First-principles data

GGA-PBEsol predicts that cubic Zr4Ag3Pd5Sn4 intermetallic (P-43m) has a mean atomic volume of 18.1 Å³/atom.
EAM (force field) predicts that rhombohedral Mg3ZrCu4 intermetallic (R-3m) has a mean atomic volume of 17.1 Å³/atom.
r²SCAN predicts that tetragonal lithium strontium bismuth antimonide Li4Sr4BiSb3 (I4mm) has a mean atomic volume of 28.2 Å³/atom.
PET-MAD-S 1.6 (machine-learned potential) predicts that monoclinic calcium palladium antimonide Ca2Pd3Sb2 (C2/m) has a mean atomic volume of 21.7 Å³/atom.
PET-OMat-S (machine-learned potential) predicts that orthorhombic Cs4Mg2Cd2SbAs3 (Fmm2) has a mean atomic volume of 34.1 Å³/atom.
r²SCAN predicts that orthorhombic TaMo5Ir6 intermetallic (Pmm2) has a mean atomic volume of 15.0 Å³/atom.
vdW-DF3-opt2 predicts that tetragonal MgCd8 intermetallic (I4/mmm) has a mean atomic volume of 21.4 Å³/atom.
PET-MAD-S 1.6 (machine-learned potential) predicts that monoclinic Pb4Bi2IBr (P2/m) has a mean atomic volume of 37.1 Å³/atom.
MS-B86bl predicts that AlGaTeSe4 (I-4) has a mean atomic volume of 28.5 Å³/atom.
GGA-PBEsol gives monoclinic Mg2Hg8S2Te7Se (Pm) a mean atomic volume of 31.7 Å³/atom.
HSE gives ZnWO4 (P21/c) a mean atomic volume of 11.2 Å³/atom. Measurements on ZnWO4 (P2/c) find a volume of 11.07 Å³/atom (293 K, diffraction).
r²SCAN+SOC predicts that monoclinic PtPd6Au2 intermetallic (C2/m) has a mean atomic volume of 15.5 Å³/atom.